First-principles data

Formula, Symmetry, Case, Theory, Remark, Result, experiment
CuPdLa₂Sb₄, P4̄m2, strained +1.5% in shear between [110] and [001], PET-MAD-S 1.6 (machine-learned potential), -, energy relative to the unstrained cell 0.294 meV/atom; shear stress 0.276 GPa, -
InAu, P4/mmm, "+3% [001] uniaxial strain, lateral dimensions fixed", MACE-MPA-0 (machine-learned potential), without LO-TO splitting, highest zone-center phonon frequency 72 cm⁻¹, -
PtSnS₂Se₂, -, "free-standing 2D crystal, strained +2.4% along both in-plane axes", PW91, -, electron affinity 4.72 eV, -
In2GaPAs2, P3m1, +2% uniaxial strain along [0001], r²SCAN, -, "energy relative to the unstrained cell 3.628 meV/atom; uniaxial stress, positive in tension 2.280 GPa", -
MoIn₂O₆, P3̄1m, -, PBEsol, -, static dielectric constant 41.0, -
Ga₂InN₃, I4̄m2, "+2% (001) biaxial strain, out-of-plane dimension fixed", HSE06@PBE, -, calculated smallest direct gap 1.577 eV, -
Al₂CS, R3m, -, LDA, -, density 2.711 g/cm³, -
Janus SnSSe, P3m1, -, HSE06, -, calculated band gap 1.46 eV, "SnSSe (alloy, P-3m1): band gap = 1.59 eV (nanostructure, diffuse reflectance)"